{"compound": "InCuZnMgS₄", "space_group": "I4̄", "method": "PBEsol", "remark": "doubtful", "relative permittivity εr (electronic contribution, averaged over directions)": 7.005, "n∞ (orientational average)": 2.647}
{"compound": "cooperite (PtS)", "method": "PET-OMat-S (machine-learned potential)", "V/N [Å^3/atom]": 19, "measured": "volume 18.36 Å³/atom (diffraction)"}
{"compound": "Sc₂Sr₃O₆", "space_group": "I4/mmm", "system": "+2.4% equibiaxial strain in (001)", "method": "HSE06", "calculated smallest valence-to-conduction band gap at the same k-point [eV]": 4.129}
{"compound": "W₂Mo₂Se₃S₅", "space_group": "Cm", "method": "r²SCAN+D3(BJ)", "max. Γ phonon freq. (computed cell) [1/cm]": 442.9, "energy relative to the composition-weighted average of MoWSe₄ and MoWS₄ in their P6̄m2 forms [meV/atom]": -2.186}
{"compound": "Cu₃TlSeS", "space_group": "C2/m", "method": "HSE06", "calculated VBM–CBM gap [eV]": 1.0}
{"compound": "AlGa₃N₂Sb₂", "space_group": "Cmm2", "method": "PET-OMAD-S (machine-learned potential)", "remark": "without LO-TO splitting", "highest optical phonon frequency at Γ [1/cm]": 662}
{"compound": "SnCdPbMgTe₄", "space_group": "P2/m", "method": "PBEsol", "V/N [Å^3/atom]": 29}
{"compound": "AuZrMgLi", "space_group": "F4̄3m", "method": "PBEsol", "me* [m_0]": 0.35}